When ZrPbO₃ [P4mm] is calculated with LDA, the volume is 14.1 Å³ per atom. When ZrPbO3 (Pbam) is measured, the volume is 14.27 Å³/atom (100 K, diffraction).
When Pb₄As [I4/mmm] ([100]–[001] shear strain: +1.5%) is calculated with LDA, the calculated band gap is 0.00 eV.
We ran r²SCAN on anti-CdCl2-type Cs₂O ((0001)-plane biaxial strain: +2.4%, cell clamped out of plane) and found that its calculated smallest direct gap is 1.720 eV. As measured, unstrained Cs2O (R-3m) has a smallest direct gap of 2.2 eV (powder, 4.2 K, optical absorption).
When NbBiSn₂O₆ [Pmm2] is calculated with GGA-PBEsol (remark: doubtful), the hole mass (harmonic mean over directions) is 0.755 m_e.
We ran PET-MAD-S 1.6 (machine-learned potential) on HfTi₃CAs₃ [R3m] and found that its volume is 15.8 Å³ per atom.
When 2H-WSe2 [P63/mmc] (+1% biaxial strain in the (0001) plane, other dimensions held) is calculated with HSE06@PBE, the calculated band gap is 1.27 eV. When unstrained WSe2 (P63/mmc) is measured, the band gap is 1.2 eV (indirect).
We ran PET-MAD-S 1.6 (machine-learned potential) on BaSb2O6 [P-31m] (-2.4% biaxial strain in the (11-20) plane) and found that its energy relative to the unstrained cell is 8.210 meV/atom and its mean in-plane stress, positive in tension is -3.564 GPa.
When a two-dimensional crystal of SnCuO₂ (both in-plane lattice constants changed by -0.75%) is calculated with GGA-PBEsol (remark: doubtful), the work function is 5.03 eV.
We ran LDA (VWN) on YTiO3 [Pm-3m] and found that its density of states within about 0.2 eV of the Fermi level is 0.364 states/eV per atom.
When Ta₂Ca₂O₇ [Fd3̄m] (under biaxial strain of +1.5% in the (111) plane) is calculated with CHGNet 0.3.0 (machine-learned potential), the volume is 13.6 Å³ per atom. As measured, unstrained Ta2Ca2O7 (Fd-3m) has a volume of 12.67 Å³/atom (diffraction).
When Ag₂Mg [C2/c] is calculated with LAK (remark: doubtful: it includes the strain energy of another functional's geometry), the energy relative to the C2/m structure is -17.02 meV/atom.
We ran PET-OMat-S (machine-learned potential) on SbAlNP [P3m1] (remark: without LO-TO splitting) and found that its highest zone-center phonon is 568 cm⁻¹.
When Sc₂O₃ [R3̄] is calculated with GGA-PBE (remark: doubtful: it includes the strain energy of another functional's geometry), the formation energy is -3.56 eV per atom. Experiment gives Sc2O3 (Ia-3) a formation enthalpy of -1908.7 kJ/mol (298 K).
When Hf₂YKO₆ [Fm3̄m] is calculated with GGA-PBE, the shear modulus (Hill average) is 90.33 GPa, the Young's modulus (Hill average) is 229.2 GPa, the elastic constant C11 is 348.0 GPa, the elastic constant C12 is 73.51 GPa and the elastic constant C44 is 67.86 GPa.
When TiZrPb₂O₆ [Pmm2] is calculated with GGA-PBE (remark: doubtful), the lattice constant c is 4.501 Å.
When ordered PtS₁.₅Se₀.₅ [P3m1] is calculated with HSE06@PBE, the calculated band gap is 0.67 eV.
When CsNC [Amm2] (on the lattice of CsNO) is calculated with PBEsol+D3(BJ), the calculated band gap is 3.28 eV.
When alpha-PbO2-type SnO₂ is calculated with r²SCAN, the volume is 11.9 Å³ per atom. Experimentally, SnO2 (P42/mnm) has a volume of 11.91 Å³/atom (diffraction).
When YSc2In3N6 [Cm] is calculated with GGA-PBEsol, the hole mass (harmonic mean over directions) is 0.562 m_e.
We ran GGA-PBEsol on Zn₂CdMg₂O₅ [R3m] and found that its volume is 12.6 Å³ per atom.
When Ti4GaC2Bi [P-6m2] is calculated with r²SCAN (remark: doubtful: it includes the strain energy of another functional's geometry), the formation energy is -0.72 eV per atom.
We ran PBE+D3(BJ) on ZrHf₂S₆ [P3̄m1] (uniaxial strain ∥ [11̄00]: -0.75%) and found that its energy relative to the unstrained cell is 0.520 meV/atom and its uniaxial stress, positive in tension is -1.022 GPa.
We ran r²SCAN on SnPb₃O₄ [Imma] (remark: doubtful: it includes the strain energy of another functional's geometry) and found that its formation energy is -1.36 eV per atom.
When Pb₂OF₅ [C2/m] (cell parameters taken from Sn₂OF₅) is calculated with GGA-PBE, the calculated smallest direct gap is 1.604 eV.
We ran GGA-PBEsol on AgInO [F4̄3m] and found that its formation energy is -0.28 eV per atom.
We ran r²SCAN+rVV10 on cubic LiI and found that its volume is 26.6 Å³ per atom. Measurements on it find a volume of 27.00 Å³/atom (diffraction).
We ran LDA on NiAs-type CrSb (spin polarization neglected) (remark: doubtful: it includes the strain energy of another functional's geometry) and found that its energy relative to the ferromagnetic start is 26.29 meV per Cr atom.
We ran PET-MAD-S 1.6+D3(BJ) (machine-learned potential) on BaCl₂ [P3̄m1] and found that its energy relative to the Pnma structure is 167.4 meV/atom.
When Li4GeCO6 [C2] is calculated with r²SCAN, the formation energy is -1.99 eV per atom.
When AlCd₂₂Gd₆ [Fm3̄m] is calculated with PBE+U, the lattice constant a is 14.05 Å.
When wurtzite AlN [P6₃mc] ((0001)-plane biaxial strain: +1%, cell clamped out of plane) is calculated with r²SCAN+D3(BJ), the energy relative to the unstrained cell is 3.199 meV/atom and the mean in-plane stress, positive in tension is 5.352 GPa.
We ran LDA on MnCl2 [P-3m1] (on the lattice of NiCl2) and found that its magnetic moment is 1.67 μB per atom.